molybdenum rhenium telluride MoReTe4 (No. 187) by r2SCAN => density of states N(E) averaged over approximately E_F ± 0.2 eV 0.318 states/eV per atom, spin polarization around the Fermi energy 77.72 %, largest on-site spin moment 1.006 μ_B
α-molybdenum disilicide (No. 139), under an applied pressure of 12 GPa by LDA => atomic volume 12.5 Å³ per atom [lab value: MoSi2 (I4/mmm) at ambient pressure: volume 13.42 Å³/atom (diffraction)]
zinc-blende GaN (F-43m), -1.2% biaxial strain in the (001) plane by PBE+D3(BJ)-ATM => atomic volume 11.4 Å³ per atom [lab value: unstrained GaN (P63mc): volume 11.52 Å³/atom (diffraction)]
intermetallic Zr5CuSn3 (No. 193) by r2SCAN => atomic volume 21.1 Å³ per atom
GaAl4P4As (R3m), at 2 GPa by PBEsol => ε(0) 11.0
wurtzite gallium(III) arsenide, +3.6% [11-20] uniaxial strain, lateral dimensions fixed by PBE => ΔE vs. the undeformed cell 10.43 meV per atom, stress along the uniaxial loading direction (positive for tension) 3.763 GPa
Sc4InBAs6 (P3m1) by r2SCAN+rVV10 => atomic volume 24.3 Å³ per atom
hafnium titanium carbide HfTi3C4 (No. 12) by PET-OMat-S (machine-learned potential) => lowest optical phonon frequency at Γ (imaginary shown as negative) 186.9 cm⁻¹
intermetallic Mn3Co4Ni (No. 38) by PBEsol => atomic volume 10.0 Å³ per atom
NaLiSb2Se4 (Pmm2), +2% uniaxial strain along [001] by PBEsol => calculated band-gap energy 0.22 eV
yttrium lutetium oxide YLuO3 (No. 156), biaxially strained by -2% in the (0001) plane by PBE0@PBE => calculated smallest valence-to-conduction band gap at the same k-point 6.722 eV
PbGeP2 (No. 160) by PBE+D3(BJ) (remark: without LO-TO splitting) => highest phonon wavenumber at q = 0 (without LO–TO splitting) 412 cm⁻¹
lithium scandium tetrafluoride (No. 166) by r2SCAN => formation energy from the elements -3.80 eV per atom
rubidium silver bromide RbAgBr2 (No. 164) by PBE => formation energy from the elements -1.06 eV per atom
platinum palladium silicide PtPdSi2 (No. 26), biaxially strained by -1% in the (001) plane by PBE => atomic volume 15.1 Å³ per atom
Ta2Mo (Fmmm), on the lattice of W2Mo by PBEsol => density of states N(E) averaged over approximately E_F ± 0.2 eV 0.814 states/eV per atom, mean Fermi velocity ⟨v_F⟩ 6.201 10⁵ m/s, intraband plasma frequency ω_p (isotropic average) 8.463 eV, direction-averaged ρλ 5.345 10⁻¹⁶ Ω m²
intermetallic PdNi2 (No. 164) by revPBE => density of states N(E) averaged over approximately E_F ± 0.2 eV 1.710 states/eV per atom, mean Fermi velocity ⟨v_F⟩ 2.463 10⁵ m/s, spin polarization around the Fermi energy -77.54 %, largest on-site spin moment 0.803 μ_B
indium gallium aluminum phosphide In3Ga2AlP6 (No. 8), uniaxially strained by -1% along [100] by r2SCAN => maximum first-shell Ga–neighbour separation r_max 2.431 angstrom, avg. transverse strain ε_T 0.233 %
indium vanadium selenide InVSe4 (No. 14) by PBEsol => a 6.267 angstrom, b-axis length 6.345 angstrom, lattice constant c 6.361 angstrom, density 6.328 g/cm³, mean nearest-neighbor separation 2.507 angstrom, lattice angle β of the conventional cell 91.80 deg
lithium zinc phosphate (No. 82), uniaxially strained by -1% along [001] by PBEsol => a 4.746 angstrom, lattice constant c 7.346 angstrom, density 3.357 g/cm³, mean nearest-neighbor separation 1.672 angstrom, shortest Li–neighbor distance in the first coordination shell 1.987 angstrom, maximum first-shell Li–neighbour separation r_max 1.987 angstrom
GaB3N2As2 (No. 25) by rev-vdW-DF2 (remark: doubtful: the gap is so narrow that the bands may be inverted) => CBM effective mass 0.46 m_e
rutile GeO2 (P42/mnm), -1% biaxial strain in the (001) plane by PBEsol => a 4.391 angstrom, lattice constant c 2.912 angstrom, density 6.189 g/cm³, mean nearest-neighbor separation 1.891 angstrom, shortest O–neighbor distance in the first coordination shell 1.891 angstrom, maximum first-shell O–neighbour separation r_max 1.898 angstrom [lab value: unstrained GeO2 (rutile, P42/mnm): a = 4.395, c = 2.859 Å; unstrained GeO2 (α, tetragonal, P42/mnm): density 6.239 g/cm³ (293 K)]
tetragonal beryllium sulphate, under an applied pressure of 8 GPa by PBE => ε(0) 4.5
BiTaS2Se2 (No. 156), under an applied pressure of 1.5 GPa by LDA => density of states N(E) averaged over approximately E_F ± 0.2 eV 0.665 states/eV per atom
calcium zirconium tin oxide Ca2ZrSnO6 (No. 87) by PBEsol => atomic volume 12.7 Å³ per atom
titanium vanadium oxide TiVO4 (No. 44) by PBE => atomic volume 11.4 Å³ per atom
Sn2Ge2SeTe3 (No. 8), uniaxially strained by -2% along [001] by PBE => calculated smallest valence-to-conduction band gap at the same k-point 0.403 eV
intermetallic TiTaRu2 (No. 225) by PBE => compression modulus 234 GPa
CsAu3SbCl (No. 156) by PET-MAD-S 1.6+D3(BJ) (machine-learned potential) (remark: doubtful: it relaxed to a cell whose proportions differ from the given one's by over 8%; without LO-TO splitting) => highest phonon wavenumber at q = 0 (without LO–TO splitting) 228 cm⁻¹
Fe3Co2Pt (Imma), +0.5% biaxial strain in the (001) plane by PBE => calculated band-gap energy 0.00 eV
WMoN2 (P3m1), -4.5% biaxial strain in the (0001) plane, other dimensions held by PBE => mean nearest-neighbor separation 2.115 angstrom, shortest N–neighbor distance in the first coordination shell 2.095 angstrom, maximum first-shell N–neighbour separation r_max 2.190 angstrom
intermetallic Ni3Co3Al2 (No. 187), in the Ir3Co3Al2 lattice by r2SCAN => magnetization M 0.67 μB per atom